DFT results

Within DFT-PBE, a thin (110)-oriented layer of columbium (slab thickness of about 12 Å) is found to have a density of states within about 0.2 eV of the Fermi level of 1.432 states/eV per atom.
WMoNbS6 (P1) was studied in PBE+D3(BJ) (remark: doubtful), where its density of states within about 0.4 eV of the Fermi level equals 0.322 states/eV per atom.
Within DFT-r2SCAN, copper monoxide (P4_2/mmc) is found to have a volume of 10.7 Å³ per atom. Experiment gives CuO (C2/c) a volume of 9.85 Å³/atom (diffraction).
Within DFT-PBEsol, caesium germanium chloride (R3m) is found to have a static permittivity of 17.2.
Within SevenNet-l3i5 (machine-learned potential), GaAl3Sc4O12 (R3) is found to have an energy of formation of -3.05 eV per atom.
A 2D form of MoSSe (Cm) (2 layers thick) was studied in PBE+D3(BJ), where its calculated smallest direct gap equals 1.411 eV.
MnNiTi2O6 (R3) was studied in PBEsol+U (remark: not the ground state), where its volume equals 10.5 Å³ per atom.
Neutral interstitial Se in WNbSe4 (P-6m2) (54-atom supercell, referenced to the pure elements) was studied in MACE-MPA-0 (machine-learned potential) (remark: doubtful: it includes the strain energy of another functional's geometry), where its defect formation energy equals 2.98 eV.